Simulation summary

Formula	Space group	Theory	Result	measured
tetragonal Ba$_{4}$RhO$_{6}$	I4/mmm, #139	HSE06 hybrid DFT	sizes of the largest moments within atomic spheres (Rh) 0.49 μB; sizes of the largest moments within atomic spheres (O) 0.16 μB	-
monoclinic Sr$_{2}$CrWO$_{6}$	P2$_{1}$/c, #14	HSE06 hybrid DFT	sizes of the largest moments within atomic spheres (Cr) 2.34 μB; sizes of the largest moments within atomic spheres (W) 0.39 μB	Sr2CrWO6 (Fm-3m): ordered moment -0.33 μB (powder, for W, XMCD sum rules)